Simulation summary

We ran vdW-DF-cx on Ba2V4Te3O18 (C2/c) and found that its volume is 14.8 Å³ per atom. When Ba2V4Te3O18 (C2/c) is measured, the volume is 15.09 Å³/atom (293 K, diffraction).
When monoclinic MoO2 (P21/c) is calculated with rVV10, the formation energy is -2.13 eV per atom. In experiments on MoO2 (P21/c), the formation enthalpy is -588.2 kJ/mol.
We ran r²SCANh on chalcopyrite zinc tin diarsenide and found that its calculated band gap is 0.82 eV. In the lab, it shows a band gap of 0.7 eV (polycrystal, thermal gap from Arrhenius slope of high-temperature conductivity).
When hcp Re (P63/mmc) is calculated with PBE+D3, the lattice constant a is 2.757 Å and the lattice constant c is 4.455 Å. In experiments on it, a = 2.76, c = 4.45 Å.
We ran LAK on A15 Cr₃Ir and found that its volume is 13.9 Å³ per atom. When it is measured, the volume is 12.85 Å³/atom (diffraction).
When tetragonal GdRh₂Si₂ (I4/mmm) is calculated with B3LYP, the formation energy is -1.16 eV per atom.
When orthoferrite samarium ferrite (cell and ions relaxed in r2SCAN+U) is calculated with r²SCANh (remark: 4f levels left out), the calculated band gap is 3.08 eV. Measurements on it find an optical gap of 2.06 eV.
When hexagonal InGaO3 (P63/mmc) is calculated with DFT-HSE06, the calculated least direct gap is 3.51 eV. When InGaO3 (β-Ga2O3 type, C2/m) is measured, the band gap is 3.3 eV (approximate).
We ran LAK on tetragonal EuIr₂Si₂ (I4/mmm) and found that its formation energy is -1.00 eV per atom.
When anduoite (ruthenium diarsenide) (at the r2SCAN geometry) is calculated with G0W0@r²SCAN, plus r²SCAN's shift by spin-orbit coupling, the calculated least direct gap is 1.11 eV.
We ran r²SCAN+D3 on HfMo2 (Fd-3m) and found that its net magnetic moment is 0.00 μB per atom.
When orthorhombic LuPrSe₃ (Cmcm) is calculated with OFR2, the volume is 25.6 Å³ per atom. When it is measured, the volume is 25.67 Å³/atom (193 K, diffraction).
We ran HSE06, corrected for spin-orbit coupling on TlTiO(PO4) (Pna21) and found that its calculated least direct gap is 4.09 eV.
When BiTeCl (P63mc) is calculated with rVV10, the formation energy is -0.68 eV per atom. Measurements on it find a formation enthalpy of -165 kJ/mol (give or take 0.023, at 298 K, from vapour pressures).
We ran DFT-r2SCAN on α-beryllium dibromide and found that its formation energy is -1.16 eV per atom. In experiments on it, the formation enthalpy is -356 kJ/mol (298 K).
We ran r²SCAN+rVV10 on lorándite AsS₂Tl and found that its cohesive energy is 3.22 eV per atom.
When millerite (nickel sulphide) is calculated with r²SCAN+D4, the formation energy is -0.48 eV per atom. As measured, NiS (R3m) has a formation enthalpy of -0.43 eV/atom (trigonal, 298 K).
When rutile MgF2 (P42/mnm) is calculated with DFT-PBE, the lattice constant a is 4.699 Å and the lattice constant c is 3.093 Å. When MgF2 (P42/mnm) is measured, a = 4.623, c = 3.052 Å (tetragonal, 298 K).
We ran DFT-HSE06 on tetragonal I₄STl₆ (P4/mnc) (using the r2SCAN-rVV10 relaxed structure) and found that its calculated least direct gap is 2.01 eV. Experimentally, it has a band gap of 2.04 eV (direct).
When ilmenite iron titanium trioxide is calculated with rev-vdW-DF2, the net magnetic moment is 0.80 μB per atom.
We ran DFT-PBE on Ba(IO3)2·H2O (C2/c) and found that its formation energy is -1.04 eV per atom. In experiments on Ba(IO3)2·H2O (C2/c), the formation enthalpy is -1322 kJ/mol for BaH2I2O7 (compiled standard thermodynamic table).
When tetragonal rutile tin(IV) oxide is calculated with PET-MAD (a learned potential that was trained on r²SCAN), at its own relaxed structure and not DFT's, the volume is 12.1 Å³ per atom. Measurements on it find a volume of 11.92 Å³/atom (diffraction).
We ran MS2 on cubic boron nitride (BN) (F-43m) and found that its lattice constant a is 3.602 Å. Experiment gives it a = 3.616 Å (cubic, 300 K).
We ran revTPSS on chalcopyrite copper gallium ditelluride and found that its elastic constant C33 is 74.4 GPa, its elastic constant C44 is 33.9 GPa and its elastic constant C66 is 34.5 GPa.